cubic ordered MgTe₀.₂₅Se₀.₇₅ (space group P-43m); DFT (r2SCAN); net spin moment 0.00 μB/atom
cubic Zr₄Zn₂O (space group Fd-3m); DFT (r2SCAN); net spin moment 0.00 μB/atom
trigonal La₂Al₇ (space group P-3m1); DFT (r2SCAN); net spin moment 0.00 μB/atom
spinel MnCr₂S₄; DFT (r2SCAN); net spin moment 0.86 μB/atom; vs experiment: saturation moment per atom 0.1757 μB (single crystal, 1.8 K, SQUID magnetometry)